BiPd15Mg4 (P4/mmm, #123) by r²SCAN => volume 15.6 Å³ per atom
Sn2Ti5C3 (R-3m, #166) by r²SCAN => volume 13.9 Å³ per atom
Ba2PdOsO6 (C2/m) by r²SCAN => volume 14.7 Å³ per atom
SnF3 (C2/c, #15) by r²SCAN => volume 15.7 Å³ per atom
Cd3Rb4Br10 (I4/mmm, #139) by r2SCAN+rVV10 => volume 33.7 Å³ per atom
La2NCl (R-3m) by r²SCAN => volume 22.0 Å³ per atom
Sc12Fe6Ga (Im-3) by r²SCAN => volume 19.4 Å³ per atom
Sc6Ni16Si7 (Fm-3m) by r²SCAN => volume 12.6 Å³ per atom
Ba2Cu3O4Br2 (I4/mmm) by r2SCAN+U => volume 20.6 Å³ per atom [observed: volume 20.31 Å³/atom (diffraction)]
AuNiSr2N (P4/mmm, #123) by r²SCAN => volume 20.8 Å³ per atom
Fe6Co5Ir (Immm) by r²SCAN => volume 11.9 Å³ per atom
ZrNbIn2 (P4/mmm) by r²SCAN => volume 20.6 Å³ per atom